First-principles data

Al3P2As [Imm2, no. 44] by GLLB-SC -> theoretical bandgap 2.5 eV
Ge9Sn [Imm2] by PBE+rVV10L -> theoretical bandgap 0.0 eV; vs experiment: Ge0.9Sn0.1 (alloy, Fd-3m): smallest direct gap = 0.53 eV (film, 59 nm, 82 K, photovoltage spectroscopy)